Simulation summary

Crystal; Symmetry; Case; Functional; Remark; Result; experiment
CsRbTl2BrCl5; Imm2, No. 44; -; PET-OMat-S+D3(BJ) (machine-learned potential); -; formation energy -1.53 eV/atom; -
InTaO4; P-4m2; -; DFT-PBEsol; -; volume 11.2 Å³/atom; InTaO4 (P2/c): volume 11.98 Å³/atom (diffraction)
Mg2HfGeO6; R3, No. 146; -; TASK; -; calculated band gap 6.11 eV; -
TaNBr; P3m1, No. 156; at 1.5 GPa; PBE+D3(BJ); -; "lattice constant a 3.242 Å; lattice constant c 22.01 Å; density 9.113 g/cm³; mean distance to the nearest neighbour 2.266 Å; shortest distance from N to its first shell of neighbours 1.712 Å; longest distance from N to its first shell of neighbours 2.064 Å"; -
TiTaRu2; P4/mmm; +0.5% biaxial strain in the (001) plane; PET-MAD-S 1.6 (machine-learned potential); -; volume 15.3 Å³/atom; -
Sn3C2Ge; I-4m2; -2% uniaxial strain along [110]; DFT-PBEsol; -; "density of states within about 0.2 eV of the Fermi level 0.154 states/eV per atom; energy relative to the unstrained cell 2.569 meV/atom; uniaxial stress, positive in tension -1.790 GPa"; -
Zr2NbCN2; Pm, No. 6; -; DFT-PBEsol; -; formation energy -1.07 eV/atom; -
SiO2; P3121; +3.6% biaxial strain in the (0001) plane; DFT (r2SCAN); without LO-TO splitting; highest zone-center phonon frequency 1171 cm-1; unstrained SiO2 (P3221): highest zone-centre phonon 1157 cm⁻¹ (1.5 K, infrared reflectivity fit)
CoMnCTe; Pmn21; -; DFT-PBEsol; -; formation energy 0.20 eV/atom; -
LaInTe3; P3m1; -; r2SCAN+D3(BJ); -; "elastic constant C33 33.23 GPa; elastic constant C44 11.44 GPa; Poisson's ratio (Hill average) 0.306"; -
Cd3SeTe2; P-3m1, No. 164; -; DFT-PBE; -; formation energy -0.33 eV/atom; -
InGa3N2Sb2; Cm, No. 8; -; SCAN; -; density of states within about 0.2 eV of the Fermi level 0.254 states/eV per atom; -
HgPb3STe3; Pmm2, No. 25; -; DFT-PBEsol; without LO-TO splitting; highest zone-center phonon frequency 220 cm-1; -
SrLa; Cmmm; -; DFT-PBEsol; -; formation energy 0.19 eV/atom; -
MoS2; -; sheet; PW91; -; ionization energy 5.83 eV; -
GaAlPAs; P3m1, No. 156; +1% equibiaxial strain in (0001); GLLB-SC; -; mean electron effective mass 0.17 m_e; -
Ba2ZrTiO6; P4mm, No. 99; initial space group Cm; DFT-PBE; -; "density 5.902 g/cm³; mean distance to the nearest neighbour 2.159 Å; lattice constant a 5.810 Å; lattice constant c 4.249 Å; shortest distance from Ti to another atom 1.804 Å"; -
Nb2WMoSe8; Imm2, No. 44; -; rev-vdW-DF2; -; volume 21.2 Å³/atom; -
Pd2NiSn; Pmmn; -; DFT-PBEsol; -; "density 11.04 g/cm³; mean distance to the nearest neighbour 2.700 Å; lattice constant a 4.489 Å; lattice constant b 5.571 Å; lattice constant c 4.695 Å; mean distance from the Pd site to its 12 nearest neighbours 2.750 Å"; -
K3ClI2; P-3m1, No. 164; +2.4% equibiaxial strain in (11-20); GW (G0W0@PBE); -; calculated smallest direct gap 5.881 eV; -
Al3PSb2; P3m1, No. 156; -; PET-OMat-S (machine-learned potential); -; bulk modulus 56 GPa; -
Ta3NbO10; Pm, No. 6; -1.2% equibiaxial strain in (010); SevenNet-l3i5 (machine-learned potential); -; "energy relative to the unstrained cell 7.013 meV/atom; mean in-plane stress, positive in tension -6.831 GPa"; -
Zn4GeSi3N8; P-4, No. 81; -; PET-OMAD-S (machine-learned potential); -; "elastic constant C44 152.6 GPa; Poisson's ratio (Hill average) 0.265; longitudinal speed of sound in a polycrystal 8.052 km/s; transverse speed of sound in a polycrystal 4.551 km/s; elastic Debye temperature 688.3 K"; -
Pb4C3Ge; P3m1; -; DFT (r2SCAN); -; density of states within about 0.2 eV of the Fermi level 0.253 states/eV per atom; -